compound & symmetry & case & theory & result & measured \\
\hline
Al8Co3Ir5 & Amm2 & biaxially strained by -1% in the (100) plane & LDA & unit-cell edge length a 2.957 Å; cell parameter along the b axis 5.783 Å; unit cell dimension c 23.00 Å; mass per unit volume 11.43 g/cm^3; ⟨dNN⟩ 2.489 Å; minimum first-shell distance around Co 2.425 Å & - \\
B2FeNi & Pmc2_1 & -0.75% uniaxial deformation along [100] & GGA-PBE & unit-cell edge length a 3.029 Å; cell parameter along the b axis 3.944 Å; unit cell dimension c 5.279 Å; mass per unit volume 7.172 g/cm^3; ⟨dNN⟩ 1.957 Å; minimum first-shell distance around Ni 2.100 Å & - \\
Bi3Sb2Te5 & R-3m & -1% uniaxial strain along [0001] & GGA-PBEsol & unit-cell edge length a 4.748 Å; unit cell dimension c 47.52 Å; mass per unit volume 8.101 g/cm^3; ⟨dNN⟩ 3.156 Å; minimum first-shell distance around Te 3.122 Å; d_max from Te to its first coordination shell 3.204 Å & - \\
Se4SnTa & P-3m1 & - & PBE+D3(BJ) & unit-cell edge length a 3.648 Å; unit cell dimension c 12.15 Å; mass per unit volume 7.302 g/cm^3; ⟨dNN⟩ 2.656 Å; minimum first-shell distance around Ta 2.632 Å; d_max from Ta to its first coordination shell 2.632 Å & - \\
Cd2F6Zn & Immm & pressure: 6 GPa & rev-vdW-DF2 & unit-cell edge length a 3.725 Å; cell parameter along the b axis 5.246 Å; unit cell dimension c 10.94 Å; mass per unit volume 6.276 g/cm^3; ⟨dNN⟩ 2.197 Å; minimum first-shell distance around F 2.151 Å & - \\
Co2Fe2Ni3Pd & Pmm2 & - & GGA-PBEsol & unit-cell edge length a 3.559 Å; cell parameter along the b axis 3.568 Å; unit cell dimension c 7.044 Å; mass per unit volume 9.503 g/cm^3; ⟨dNN⟩ 2.466 Å; minimum first-shell distance around Pd 2.520 Å & - \\
Mg6CdZnO8 & P2/m & - & r²SCAN & unit-cell edge length a 5.240 Å; cell parameter along the b axis 3.018 Å; unit cell dimension c 10.09 Å; mass per unit volume 4.770 g/cm^3; ⟨dNN⟩ 2.107 Å; angle between the a and c axes of the conventional cell 99.83 ° & - \\
S3SeSn2 & P3m1 & biaxially strained by +0.5% in the (0001) plane & PBE+D3(BJ) & unit-cell edge length a 3.727 Å; unit cell dimension c 11.71 Å; mass per unit volume 4.861 g/cm^3; ⟨dNN⟩ 2.617 Å; minimum first-shell distance around Sn 2.597 Å; d_max from Sn to its first coordination shell 2.693 Å & - \\
TiPtSe4 & C2/m & - & PBE+D3(BJ) & unit-cell edge length a 12.73 Å; cell parameter along the b axis 3.617 Å; unit cell dimension c 6.075 Å; mass per unit volume 7.439 g/cm^3; ⟨dNN⟩ 2.543 Å; angle between the a and c axes of the conventional cell 116.9 ° & - \\
CuNi & P-6m2 & pressure: 5 GPa & GGA-PBE & unit-cell edge length a 2.488 Å; unit cell dimension c 4.133 Å; mass per unit volume 9.158 g/cm^3; ⟨dNN⟩ 2.488 Å; minimum first-shell distance around Ni 2.488 Å; d_max from Ni to its first coordination shell 2.517 Å & - \\
Cd3Se4Zn & Cm & - & GGA-PBEsol & unit-cell edge length a 15.64 Å; cell parameter along the b axis 4.215 Å; unit cell dimension c 7.319 Å; mass per unit volume 5.586 g/cm^3; ⟨dNN⟩ 2.541 Å; angle between the a and c axes of the conventional cell 117.7 ° & - \\
27R-silicon carbide & - & biaxially strained by +1% in the (0001) plane & r²SCAN & unit-cell edge length a 3.108 Å; unit cell dimension c 67.87 Å; mass per unit volume 3.166 g/cm^3; ⟨dNN⟩ 1.893 Å; minimum first-shell distance around C 1.890 Å; d_max from C to its first coordination shell 1.900 Å & unstrained SiC (27R, R3m): a = 3.08, c = 68 Å, density 3.21 g/cm³ \\
CoRu2 & P-3m1 & - & GGA-PBE & unit-cell edge length a 2.654 Å; unit cell dimension c 6.370 Å; mass per unit volume 11.16 g/cm^3; ⟨dNN⟩ 2.598 Å & - \\
CdO4Zn3 & P3m1 & biaxially strained by +0.75% in the (0001) plane & GGA-PBEsol & unit-cell edge length a 3.318 Å; unit cell dimension c 10.80 Å; mass per unit volume 6.005 g/cm^3; ⟨dNN⟩ 1.989 Å; minimum first-shell distance around Cd 2.145 Å; d_max from Cd to its first coordination shell 2.206 Å & - \\
zirconia & Pca2_1 & biaxially strained by -1% in the (100) plane & GGA-PBEsol & unit-cell edge length a 5.297 Å; cell parameter along the b axis 5.004 Å; unit cell dimension c 5.023 Å; mass per unit volume 6.148 g/cm^3; ⟨dNN⟩ 2.059 Å; minimum first-shell distance around O 2.028 Å & ZrO2 (Pca21): a = 5.26, b = 5.068, c = 5.077 Å (diffraction, on the paper's own axes); unstrained ZrO2 (monoclinic, P21/c): density 5.83 g/cm³ \\
PZT 50/50 & Pmm2 & -3% uniaxial deformation along [010] & GGA-PBEsol & unit-cell edge length a 4.015 Å; cell parameter along the b axis 7.702 Å; unit cell dimension c 4.389 Å; mass per unit volume 7.947 g/cm^3; ⟨dNN⟩ 2.026 Å; minimum first-shell distance around Zr 1.960 Å & - \\